Calculated properties

ordered Cd0.5Zn0.5Te (space group No. 156) / HSE06@PBE / computed band gap E_g 1.57 eV
calcium stannate (CaSnO3) (space group No. 38) / GW (G₀W₀@PBE) / computed band gap E_g 3.48 eV; vs observed: CaSnO3 (orthorhombic perovskite): band gap 4.4 eV
Ge1 Pt1 Si1 Ti1 (space group No. 31), +3% axial strain in the [100] direction / SCAN / computed band gap E_g 0.00 eV
Bi1 I6 Sb1, ultrathin sheet / PBEsol / computed band gap E_g 2.29 eV
CaCoO2 (space group P4/mmm) / vdW-DF-cx / computed band gap E_g 0.00 eV
Al1 Ga1 Mg1 O4 (space group No. 74), -2.4% axial strain in the [100] direction / PBE0@PBE / computed band gap E_g 6.56 eV
LaYIn2O6 (space group P3m1), at 6 GPa / HSE06@PBE / computed band gap E_g 2.93 eV
B2 N1 P1 (space group No. 187) / mBJ / computed band gap E_g 0.33 eV
Cl5 F3 Mg4 (space group No. 215) / HSE06@PBE / computed band gap E_g 4.85 eV
ordered Ga0.5Al0.5As0.5Sb0.5 (space group No. 25), -1% (001) biaxial strain / HSE06@PBE / computed band gap E_g 0.65 eV
InGaB2N4 (space group P3m1) / PBEsol / computed band gap E_g 0.88 eV
ordered In0.5Ga0.5AlO3 (space group No. 8) / r2SCAN / computed band gap E_g 2.81 eV
ordered W0.5Mo0.5Se1.75Te0.25 (space group No. 6), +2% (001) biaxial strain / PBE0@PBE / computed band gap E_g 1.76 eV
Ba2 O6 Sn1 Zr1 (space group No. 123), -2% axial strain in the [001] direction / GLLB-SC / computed band gap E_g 5.00 eV; vs observed: unstrained BaZr0.5Sn0.5O3 (alloy, Pm-3m): band gap 4.2 eV (UV-vis diffuse reflectance at room temperature)
rutile hafnium oxide / PBEsol / computed band gap E_g 3.92 eV; vs observed: HfO2 (phase not stated): band gap 6.0 eV (gate oxide)
Sc1 Y1 (space group No. 187), lattice fixed to that of DyY / PBE / computed band gap E_g 0.00 eV
ordered Ga0.625Al0.375Se0.75S0.25 (space group No. 156), -1% (0001) biaxial strain / HSE06@PBE / computed band gap E_g 1.74 eV
In2GaAlO6 (space group Cm) / PBE0@PBE / computed band gap E_g 3.70 eV
Cl2 N2 Sn1 Zr1, ultrathin sheet, under an in-plane biaxial strain of -1% / HSE06@PBE / computed band gap E_g 2.66 eV
BiScAl2O6 (space group P21/c), on the lattice of LuScAl2O6 / PW91 / computed band gap E_g 2.02 eV
Co1 Nb2 Ni1 Si2 (space group No. 166) / vdW-DF-cx / computed band gap E_g 0.00 eV
Na1 O6 Sc1 Zr2 (space group No. 123) / PBE / computed band gap E_g 1.71 eV
CuAu-ordered In0.5Ga0.5Sb (space group No. 115) / PBEsol+D3(BJ) / computed band gap E_g 0.00 eV; vs observed: In0.5Ga0.5Sb (alloy, F-43m): band gap 0.34 eV
Cs2 F3 Rb1 (space group No. 139) / HSE06@PBE / computed band gap E_g 7.16 eV